First-principles data

When ScNbO4 (scandium niobate) [No. 115] is calculated with DFT (PBE), the atomic volume is 11 Å3/atom.
We ran DFT (PBEsol) on rhombohedral LaAlO3 [R-3c] and found that its atomic volume is 11 Å3/atom. Experiment gives LaAlO3 (R-3c) a volume of 10.85 Å³/atom (diffraction).
When FeAuB8 [C2/m] is calculated with PET-OMat-S (machine-learned potential), the atomic volume is 8 Å3/atom.
We ran DFT (PBEsol) on Cr3Si-type triniobium aluminide and found that its atomic volume is 17 Å3/atom.
When EuZnTe2 [No. 166] is calculated with MACE-MPA-0 (machine-learned potential), the atomic volume is 30 Å3/atom.
We ran DFT (PBE) on Fe2NiB3 [No. 63] (-3% biaxial strain in the (001) plane) and found that its atomic volume is 8 Å3/atom.
When L10 AuCu [P4/mmm] is calculated with rev-vdW-DF2, the atomic volume is 15 Å3/atom. When AuCu (P4/mmm) is measured, the volume is 14.39 Å³/atom (diffraction).
When KMgLaMoO6 [No. 216] is calculated with PET-OMat-S+D3(BJ) (machine-learned potential), the atomic volume is 12 Å3/atom.
When FeNiB2 [Amm2] (-2.4% biaxial strain in the (001) plane) is calculated with MACE-MPA-0 (machine-learned potential), the atomic volume is 8 Å3/atom.
We ran PET-MAD-S 1.6 (machine-learned potential) on Ru4Pt2NiAl7 [No. 99] (at 4 GPa) and found that its atomic volume is 13 Å3/atom.
We ran DFT (PBE) on Zr3NbTi4Si8 [No. 25] (+1.6% biaxial strain in the (010) plane) and found that its atomic volume is 16 Å3/atom.
When CoPd3Cu2Sn6 [No. 164] (-2% uniaxial strain along [0001]) is calculated with r2SCAN meta-GGA, the atomic volume is 19 Å3/atom.